{"formula": "Ce6RuTe2", "sg": "P-62m", "xc": "r2SCAN+rVV10", "E_form [eV atom⁻¹]": -0.79}
{"formula": "LiMg3Cu4Sb4", "sg": "P-43m", "case": "(110) surface plane", "xc": "DFT (r2SCAN)", "surface energy γ [J/m2]": 0.89}
{"formula": "LuHf2Os6", "sg": "R-3m", "case": "(10-11) surface plane", "xc": "DFT (r2SCAN)", "surface energy γ [J/m2]": 2.84}
{"formula": "olivine-type Mg2GeSe4", "xc": "hybrid DFT (HSE06)", "calculated band gap Eg [eV]": 2.41, "experiment": "band gap = 2.02 eV (orthorhombic, single crystal)"}
{"formula": "beta-SnSe", "sg": "Cmcm", "xc": "optB86b-vdW", "atomic volume [Å³ per atom]": 26.6, "experiment": "SnSe (Fm-3m): volume = 27.27 Å³/atom (diffraction)"}
{"formula": "YO", "sg": "Fm-3m", "xc": "DFT (r2SCAN)", "net magnetization [Bohr magnetons per atom]": 0.00}
{"formula": "TiPt5Ga", "sg": "P4/mmm", "xc": "DFT (r2SCAN)", "net magnetization [Bohr magnetons per atom]": 0.00}
{"formula": "NaLiSiB3", "sg": "R-3m", "xc": "DFT (r2SCAN)", "E_form [eV atom⁻¹]": -0.18}
{"formula": "Sc13Ru7IrPt6Si", "sg": "P1", "case": "(01-1) surface", "xc": "DFT (r2SCAN)", "surface energy γ [J/m2]": 2.01}
{"formula": "ordered Cd0.5Zn0.5BeTe2", "sg": "Pmn21", "xc": "r2SCAN+rVV10", "atomic volume [Å³ per atom]": 26.6}
{"formula": "ZnNiSi2O6", "sg": "C2/c", "xc": "r2SCAN+U", "atomic volume [Å³ per atom]": 10.8}
{"formula": "ScHfOs2", "sg": "Fm-3m", "xc": "DFT (r2SCAN)", "mass per unit volume [g/cm^3]": 15.02, "energy above the convex hull of competing phases [meV atom⁻¹]": 11, "E_coh [eV atom⁻¹]": 7.27, "density of states at the Fermi level [per eV per atom]": 0.58}
{"formula": "Rb3(SH)2(SeH)", "sg": "P21/c", "xc": "r2SCAN+rVV10", "self-trapping energy EST of a hole [eV]": 0.68, "hole polaron level depth (ε_pol − E_VBM) [eV]": 2.17}
{"formula": "tin dioxide (SnO2)", "sg": "Fd-3m", "xc": "DFT (r2SCAN)", "atomic volume [Å³ per atom]": 14.8, "experiment": "SnO2 (P42/mnm): volume = 11.92 Å³/atom (diffraction)"}
{"formula": "BaCaSiO4", "sg": "Pnma", "xc": "hybrid DFT (HSE06)", "net magnetization [Bohr magnetons per atom]": 0.00}
{"formula": "Al3SbI6", "sg": "Cm", "xc": "r2SCAN+rVV10", "calculated band gap Eg [eV]": 1.66}